DFT results

| Crystal | Space group | Case | lab value | Functional | Remark | Result |
|---|---|---|---|---|---|---|
| W2N | I4_1/amd | - | - | GGA-PBE | - | density of electronic states g(E) within roughly 0.2 eV on either side of the Fermi level 0.573 states/eV per atom |
| VTi2WO8 | Pmmm | -1.5% uniaxial deformation along [100], cell otherwise fixed | - | PW91 | - | calculated band-gap energy 0.00 eV |
| SnTi3S8 | - | sheet | - | HSEsol | - | electron affinity χ 6.11 eV |
| TiCaO3 | P4mm | - | TiCaO3 (perovskite): static permittivity 170 (at 50 Hz) | r²SCAN | - | static dielectric constant 44.4 |
| ordered AlSe0.5S0.5 | P-6m2 | - | - | HSE06@PBE | - | calculated smallest direct gap 3.109 eV |
| Sb5Ga2N7 | R3m | - | - | LDA | doubtful: it includes the strain energy of another functional's geometry | enthalpy of formation 0.30 eV atom⁻¹ |
| nantokite (CuCl) | - | - | hole mass 1.8 m_e (single crystal) | GGA-PBEsol | - | orientationally averaged effective hole mass (harmonic average) 0.696 m0 |
| RuSi | P63/mmc | at 4.5 GPa | - | LDA | doubtful | mean magnitude of the group velocity on the Fermi surface 2.364 10⁵ m/s |
| InPdLi2 | F-43m | ε_[111] = +0.75%, uniaxial | - | GGA-PBEsol | - | density of electronic states g(E) within roughly 0.2 eV on either side of the Fermi level 0.369 states/eV per atom; mean magnitude of the group velocity on the Fermi surface 8.868 10⁵ m/s; energy relative to the unstrained structure 0.207 meV per atom; σ (uniaxial, tension positive) 0.742 GPa |
| PbSnBi2 | R3m | - | - | GGA-PBE | - | mean magnitude of the group velocity on the Fermi surface 3.259 10⁵ m/s |
| ordered Mg0.5Zn0.5O | Pm | (010) plane strained biaxially by +2% | - | GGA-PBE | - | orientationally averaged effective hole mass (harmonic average) 0.904 m0; energy relative to the unstrained structure 5.198 meV per atom; mean biaxial stress (tension positive) 3.389 GPa |
| La2GeSiO7 | Cm | - | - | WC | - | me* 0.53 m0 |
| Co7Ti4Ge6 | Im-3m | ε_[111] = -1%, uniaxial | - | PET-MAD-S 1.6 (machine-learned potential) | - | energy relative to the unstrained structure 1.105 meV per atom; σ (uniaxial, tension positive) -2.788 GPa |
| Ge5SSe2Te2 | Imm2 | - | - | TPSS | - | calculated band-gap energy 0.00 eV |
| RuSiS4 | Cmmm | - | - | GGA-PBE | - | density of electronic states g(E) within roughly 0.2 eV on either side of the Fermi level 0.437 states/eV per atom |
| θ-Ni2Si | - | - | volume 10.51 Å³/atom (diffraction) | GFN1-xTB (tight binding) | - | average volume per atom 12.7 Å^3/atom |